## Mg2Y3Al in P-3m1, on the lattice of Mg2Y3In
r2SCAN results
density of states N(E) averaged over approximately EF ± 0.2 eV: 0.843 states/eV per atom
Hill-averaged shear modulus GH: 32.22 GPa
E_VRH: 77.98 GPa
second-order elastic constant C11: 102.6 GPa
second-order elastic constant C12: 22.84 GPa
second-order elastic constant C13: 10.11 GPa

## ZrTiPt2Si2 in P-4m2
WC results
CBM effective mass: 0.51 mₑ

## NiRuTi2P2 in No. 122
PBEsol results
atomic volume: 14.4 Å³ per atom

## manganese aluminum boride MAB phase, biaxially strained by +2.4% in the (100) plane
r2SCAN results
density of states N(E) averaged over approximately EF ± 0.2 eV: 0.342 states/eV per atom
electron spin polarization in an energy window around EF: 68.93 %
largest single-site spin moment (m_max): 0.567 Bohr magnetons
experiment: unstrained Mn2AlB2 (Cmmm): ordered moment 0.71 μB (for Mn, 1.6 K, neutron powder diffraction)

## Ta2AlYO8 in No. 3
r2SCAN results
median of the optical transition energies: 9.218 eV

## InNiPtMn in No. 216, pressure: 4 GPa
PBEsol results
density of states N(E) averaged over approximately EF ± 0.2 eV: 0.588 states/eV per atom
mean magnitude of the group velocity on the Fermi surface: 5.303 10⁵ m/s
electron spin polarization in an energy window around EF: -28.32 %
largest single-site spin moment (m_max): 3.615 Bohr magnetons

## Li2Ce2O2TeS in No. 74
MACE-MPA-0 (machine-learned potential) results
softest optical mode frequency at q = 0 (negative if unstable): 59.39 1/cm

## Ga2In2SeTe3 in No. 42
PET-MAD-S 1.6 (machine-learned potential) results
remark: without LO-TO splitting
highest-frequency Γ mode without LO–TO splitting: 250 1/cm

## AlZnHf2 in No. 38
PBEsol results
atomic volume: 18.2 Å³ per atom

## PtCoMnMg in No. 111, biaxially strained by +1% in the (100) plane
r2SCAN results
atomic volume: 14.2 Å³ per atom

## calcium indate in No. 227
r2SCAN results
CBM effective mass: 0.31 mₑ

## Al2MgSe2S2 in No. 5
DD-r²SCANH results
calculated minimum direct band gap: 4.378 eV

## Pt2SrO6 in No. 162
LDA results
atomic volume: 13.4 Å³ per atom

## Ti4Zr2GeAs2 in No. 38, biaxially strained by +3% in the (001) plane
r2SCAN results
strain energy: 20.77 meV atom⁻¹
average in-plane stress (σxx + σyy)/2 (tensile > 0): 6.035 GPa

## Sr3Fe2O4Br2 in I4/mmm, on the lattice of Sr3Fe2O4Cl2
HSE06 results
remark: doubtful: the run may have ended in a false, metastable or unconverged electronic or spin state
density of states N(E) averaged over approximately EF ± 0.4 eV: 0.077 states/eV per atom
electron spin polarization in an energy window around EF: -99.99 %

## C6H8N2O2 in No. 14, pressure: 8 GPa
r²SCAN+D3(BJ) results
length of lattice vector a: 3.459 Å
b: 8.450 Å
c-axis length: 8.310 Å
mass per unit volume: 1.937 g/cm3
⟨dNN⟩: 1.157 Å
maximum first-shell N–neighbour separation r_max: 1.359 Å
experiment: C6H8N2O2 (P21/c): a = 3.997, b = 8.918, c = 8.925 Å (single crystal, 173 K, single-crystal X-ray diffraction, on the paper's own axes)

## Ga2In2Te3Se3 in No. 8
PET-OMat-S+D3(BJ) (machine-learned potential) results
softest optical mode frequency at q = 0 (negative if unstable): 20.95 1/cm

## HgCd5O6 in No. 12, biaxially strained by +0.8% in the (001) plane
r2SCAN results
atomic volume: 13.5 Å³ per atom

## ZrSrSeO6 in No. 149, fixed SrZrTeO6 cell
HSE06 results
calculated minimum direct band gap: 3.630 eV

## alpha-carbon tetrafluoride in No. 15, pressure: 1 GPa
HSE06+D3 results
length of lattice vector a: 8.295 Å
b: 4.150 Å
c-axis length: 8.068 Å
mass per unit volume: 2.408 g/cm3
⟨dNN⟩: 1.325 Å
shortest F–neighbor distance in the first coordination shell: 1.324 Å
experiment: CF4 (C2/c): a = 8.435, b = 4.32, c = 8.48 Å (diffraction, on the paper's own axes)

## Ni9Pt in No. 187, spin-polarized, FM
PBEsol results
formation energy: 0.07 eV atom⁻¹
experiment: Pt0.1Ni0.9 (alloy, Fm-3m): formation enthalpy -2.72 kJ/mol (298 K, solid solution, from solid Pt and Ni)

## C22H24O4 in No. 2
r²SCAN+D3(BJ) results
formation energy: -0.19 eV atom⁻¹

## Sn4Pt in No. 68, +0.5% [100] uniaxial strain
r2SCAN results
mass per unit volume: 9.283 g/cm3
⟨dNN⟩: 2.805 Å
shortest Pt–neighbor distance in the first coordination shell: 2.805 Å
maximum first-shell Pt–neighbour separation r_max: 2.814 Å
mean transverse strain ε_trans: -0.138 %

## Co4WTa5 in No. 123
r²SCAN+rVV10 results
remark: doubtful: a missing or small moment may come from starting with too little spin, or none
density of states N(E) averaged over approximately EF ± 0.2 eV: 1.047 states/eV per atom

## cubic potassium niobate, -0.5% [001] uniaxial strain
HISS results
calculated bandgap energy: 3.54 eV

## BaSrMnZn2As2O2 in I4mm, +1% biaxial strain in the (001) plane, other dimensions held
BEEF-vdW results
remark: doubtful: the average over energy may be far from the value at the Fermi level itself, and can even change the other way
density of states N(E) averaged over approximately EF ± 0.2 eV: 0.150 states/eV per atom
electron spin polarization in an energy window around EF: -39.21 %

## In3S4 in Fd-3m, +1% uniaxial strain along [001], other dimensions held
r²SCAN-L results
density of states N(E) averaged over approximately EF ± 0.4 eV: 0.348 states/eV per atom

## In2PdNi2 in No. 156
PBEsol results
formation energy: -0.21 eV atom⁻¹

## VTiGe in No. 139
PBEsol results
atomic volume: 14.7 Å³ per atom

## carbon diselenide in No. 136, starting from the P41212 structure
LDA results
atomic volume: 26.4 Å³ per atom

## Cr2B in Fddd, +3.6% biaxial strain in the (001) plane
SevenNet-l3i5 (machine-learned potential) results
atomic volume: 9.9 Å³ per atom
experiment: unstrained Cr2B (I4/mcm): volume 9.67 Å³/atom (diffraction)

## BiScS3 in No. 161, biaxially strained by +2% in the (0001) plane
PBEsol results
remark: doubtful
CBM effective mass: 0.71 mₑ